First-principles data

Task: estimate the r2SCAN meta-GGA result for Ba4Mg4AlGa3 (I4mm).
Answer: volume 30.9 A^3/atom

Task: estimate the PET-MAD-S 1.6 (machine-learned potential) result for CdZr3O (Cmcm).
Answer: bulk modulus B_0 120 GPa

Q: What does DFT (PBEsol) give for Ta2Nb2CN3 (Cm) (-3% uniaxial strain along [100], other dimensions held)?
A: The DOS within ~0.2 eV of E_F is 0.300 states/eV per atom, the strain energy is 20.64 meV/atom and the stress along the uniaxial loading direction (positive for tension) is -21.26 GPa.

Q: What does DFT (PBEsol) give for FeRh2In3 (P4/mmm, #123) (remark: not the ground state)?
A: The E_f is -0.18 eV per atom.

Q: What does PET-OMat-S (machine-learned potential) give for TiTa3Co7Cu (P3m1, #156)?
A: The E_f is -0.19 eV per atom.

Q: What does vdW-DF3-opt2 give for SbS (P-3m1, #164) (under biaxial strain of +1% in the (0001) plane)?
A: The strain energy is 1.406 meV/atom and the mean in-plane stress (negative in compression) is 0.891 GPa.

Q: What does DFT-LDA give for sudovikovite (PtSe2) (under +3.6% shear between [1-100] and [11-20])?
A: The DOS within ~0.2 eV of E_F is 0.241 states/eV per atom and the average band velocity magnitude at E_F is 3.848 10⁵ m/s.

Task: estimate the HSE06 hybrid DFT result for Mg3TeSe2 (Immm, #71) (under biaxial strain of -2% in the (010) plane).
Answer: theoretical band gap 1.46 eV

Task: estimate the r2SCAN+SOC result for Ag2CdBr2I2 (P1, #1).
Answer: theoretical minimum direct energy gap 2.058 eV

Task: estimate the PBEsol+D3(BJ) result for CuIn2Bi (R3m, #160) (under biaxial strain of +2.4% in the (0001) plane).
Answer: DOS within ~0.2 eV of E_F 0.431 states/eV per atom and average band velocity magnitude at E_F 9.097 10⁵ m/s

Q: What does PBEsol+SOC give for MoP2 (C2/m)?
A: The DOS within ~0.2 eV of E_F is 0.241 states/eV per atom.

Q: What does PET-OMat-S (machine-learned potential) give for Mg2ScHg (I4/mmm)?
A: The lowest Γ-point phonon frequency excluding acoustic modes (imaginary reported as negative) is 56.30 cm⁻¹.

Task: estimate the r2SCAN meta-GGA result for CsCl-type PuTe.
Answer: Debye temperature (elastic) 185.8 K

Q: What does HSE06 hybrid DFT give for Hf2TaVS8 (P3m1, #156)?
A: The DOS within ~0.4 eV of E_F is 0.231 states/eV per atom, the spin polarization near E_F is 42.60 % and the largest on-site spin moment is 1.195 Bohr magnetons.

Q: What does r2SCAN meta-GGA give for LuZrInAl (P4mm, #99)?
A: The E_f is -0.44 eV per atom.

Task: estimate the AM05 result for Cr2Te3 (R-3, #148) (cell parameters taken from Ti2Te3).
Answer: DOS within ~0.2 eV of E_F 0.314 states/eV per atom, spin polarization near E_F 79.47 % and largest on-site spin moment 3.375 Bohr magnetons
Experimentally, unstrained Cr2Te3 (trigonal, Cr-deficient NiAs-type, P-31c) has an ordered moment of 2.6 μB (for Cr, neutron diffraction).

Task: estimate the GAM result for Fe8Co (I4/mmm, #139).
Answer: DOS within ~0.2 eV of E_F 0.754 states/eV per atom, spin polarization near E_F -67.09 % and largest on-site spin moment 2.789 Bohr magnetons

Task: estimate the SevenNet-l3i5 (machine-learned potential) result for TaRu2Co (Pmm2, #25).
Answer: Hill shear modulus 41.95 GPa, polycrystalline Young's modulus (Hill) 119.2 GPa, VRH Poisson's ratio 0.420, speed of sound (longitudinal, polycrystalline) 4.838 km s⁻¹, transverse sound velocity v_t of the polycrystalline aggregate 1.794 km s⁻¹ and Debye temperature (elastic) 251.1 K

Q: What does r2SCAN meta-GGA give for Sc4Ag2NiAl (R-3m)?
A: The DOS within ~0.2 eV of E_F is 0.723 states/eV per atom, the Hill shear modulus is 34.96 GPa, the polycrystalline Young's modulus (Hill) is 93.16 GPa, the second-order elastic constant C11 is 141.6 GPa, the second-order elastic constant C12 is 80.78 GPa and the second-order elastic constant C13 is 54.66 GPa.

Q: What does DFT (PBEsol) give for Sr2RhCdN (P4/mmm, #123) (ε_[001] = -1%, uniaxial)?
A: The volume is 22.1 A^3/atom.

Q: What does PBEsol+D3(BJ) give for BiF3 (P63/mmc) (at 10 GPa)?
A: The volume is 11.8 A^3/atom.
Experimentally, BiF3 (Fm-3m) at ambient pressure has a volume of 12.09 Å³/atom (295 K, diffraction).

Task: estimate the M06-SX result for Ag3NO3Se (R3c, #161) (ε_[1-100] = +1%, uniaxial).
Answer: theoretical minimum direct energy gap 2.350 eV

Q: What does MVS give for Cr3Ir13 (Amm2)?
A: The DOS within ~0.4 eV of E_F is 0.820 states/eV per atom, the spin polarization near E_F is 15.21 % and the largest on-site spin moment is 2.679 Bohr magnetons.

Task: estimate the DFT (PBEsol) result for TiHf2TaSi4 (Pmmm, #47) (remark: without LO-TO splitting).
Answer: top zone-centre optical mode 369 cm⁻¹

Q: What does BEEF-vdW give for NiAgGa4 (P4/mmm, #123)?
A: The volume is 18.2 A^3/atom.

Q: What does r2SCAN meta-GGA give for delafossite AgInO2 (under biaxial strain of -1% in the (11-20) plane)?
A: The strain energy is 2.695 meV/atom and the mean in-plane stress (negative in compression) is -2.728 GPa.

Task: estimate the r2SCAN meta-GGA result for Ga2Al4As3Sb3 (P3m1, #156).
Answer: unit-cell parameter a 4.196 angstrom, lattice constant c 20.56 angstrom, theoretical density 4.435 g/cm³ and mean nearest-neighbour (NN) spacing 2.530 angstrom

Task: estimate the r2SCAN meta-GGA result for TiPtAl2 (P4/mmm, #123).
Answer: volume 15.2 A^3/atom

Task: estimate the vdW-DF2 result for Co2CuIn2 (I4/mmm, #139) (ε_[100] = -2.4%, uniaxial).
Answer: theoretical band gap 0.00 eV

Q: What does DFT-LDA give for Li2WF6 (P312, #149)?
A: The DOS within ~0.2 eV of E_F is 1.439 states/eV per atom.

Task: estimate the HSE06 hybrid DFT result for Sc6IrCo5 (Cmmm, #65).
Answer: net magnetic moment μ 0.09 Bohr magnetons per atom

Task: estimate the AM05 result for Ti4RuRh (P4/mmm, #123).
Answer: DOS within ~0.2 eV of E_F 0.760 states/eV per atom